compound & symmetry & case & method & remark & result & experiment \\
\hline
CaCO₃ & No. 62 & (001) biaxial strain, ε_∥ = +1.6%, ε_⊥ = 0 & r2SCAN+D3(BJ) & doubtful & hole conductivity effective mass (directional harmonic mean) 2.954 m_e & - \\
Sc₃TaO₇ & No. 65 & - & GGA-PBE & - & hole conductivity effective mass (directional harmonic mean) 0.714 m_e & - \\
TlZnLaMoO₆ & No. 216 & - & LDA & - & hole conductivity effective mass (directional harmonic mean) 1.093 m_e & - \\
Li₂TiWO₆ & No. 146 & - & GGA-PBE & - & hole conductivity effective mass (directional harmonic mean) 1.903 m_e & - \\
Cs₂SnBr₆ & No. 225 & - & rVV10 & doubtful & hole conductivity effective mass (directional harmonic mean) 1.064 m_e & - \\
ZrPtS₂Se₂ & - & 2D form, in-plane uniaxial ε = +3%, ⊥ shortest lattice translation & GFN1-xTB (tight binding) & - & hole conductivity effective mass (directional harmonic mean) 0.895 m_e; strain-induced change in total energy 2.727 meV per atom; uniaxial stress (tension positive) 0.745 N/m & - \\
cubic CsPbBr₃ & - & -0.75% (001) biaxial strain & LAK & - & hole conductivity effective mass (directional harmonic mean) 0.208 m_e; strain-induced change in total energy 0.984 meV per atom; ⟨σ_∥⟩ (tension positive) -0.451 GPa & unstrained CsPbBr3 (Pnma): hole mass 0.24 m_e (single crystal, angle-resolved photoelectron spectroscopy) \\
HfTiO4 & C2/m & +1.5% biaxial strain in the (001) plane & r²SCAN & doubtful & hole conductivity effective mass (directional harmonic mean) 2.698 m_e & - \\
AlInO3 & R3c & +1.6% biaxial strain in the (0001) plane & AM05 & - & hole conductivity effective mass (directional harmonic mean) 1.999 m_e & - \\
CaSnZr₂O₆ & No. 25 & - & GGA-PBE & - & hole conductivity effective mass (directional harmonic mean) 1.444 m_e & - \\
ZrHfSiO₆ & No. 3 & +1.5% [010] uniaxial strain & LDA & doubtful & hole conductivity effective mass (directional harmonic mean) 2.286 m_e & - \\
NaTlO & No. 186 & -0.5% (0001) biaxial strain & r²SCAN & - & hole conductivity effective mass (directional harmonic mean) 1.645 m_e; strain-induced change in total energy 0.393 meV per atom; ⟨σ_∥⟩ (tension positive) -0.510 GPa & - \\
Ca₂SrP₂O₈ & No. 166 & +3.6% strain along [0001], no Poisson relaxation & PBEsol+D3(BJ) & doubtful & hole conductivity effective mass (directional harmonic mean) 1.841 m_e & - \\
GeSn₂N₄ & No. 6 & - & GLLB-SC & doubtful & hole conductivity effective mass (directional harmonic mean) 1.954 m_e & - \\
Ba₃SnS₅ & No. 140 & - & revPBE & - & hole conductivity effective mass (directional harmonic mean) 0.788 m_e & - \\
BaSrZr₂O₆ & No. 123 & +3.6% (001) biaxial strain & GGA-PBEsol & doubtful & hole conductivity effective mass (directional harmonic mean) 1.305 m_e & - \\
CdHgPBr & No. 25 & P = 4 GPa & GGA-PBEsol & doubtful & hole conductivity effective mass (directional harmonic mean) 0.424 m_e & - \\
CaPbHfTiO₆ & No. 6 & P = 3 GPa & WC & doubtful: the cells may differ in a second way, such as a distortion that only some of them made, so their differences needn't come from the stated change & hole conductivity effective mass (directional harmonic mean) 1.494 m_e & - \\
MgGeN₂ & No. 156 & keeping the MgSiN₂ lattice & GGA-PBE & doubtful & hole conductivity effective mass (directional harmonic mean) 0.685 m_e & - \\
Si6GeC5 & P31m & +3% uniaxial strain along [11-20], other dimensions held & LAK & - & hole conductivity effective mass (directional harmonic mean) 0.517 m_e & - \\
GaAlO₃ & No. 31 & -0.5% (001) biaxial strain & GGA-PBEsol & doubtful & hole conductivity effective mass (directional harmonic mean) 2.373 m_e & - \\
SrAl₂HfO₆ & No. 155 & keeping the BaAl₂HfO₆ lattice & r2SCAN+rVV10 & doubtful & hole conductivity effective mass (directional harmonic mean) 1.676 m_e & - \\
Mg₂Zn₃O₅ & No. 160 & -2.25% (112̄0) biaxial strain & GGA-PBEsol & - & hole conductivity effective mass (directional harmonic mean) 0.751 m_e; strain-induced change in total energy 8.285 meV per atom; ⟨σ_∥⟩ (tension positive) -4.734 GPa & - \\
NaLiY₂S₄ & No. 8 & - & GGA-PBEsol & - & hole conductivity effective mass (directional harmonic mean) 0.495 m_e & - \\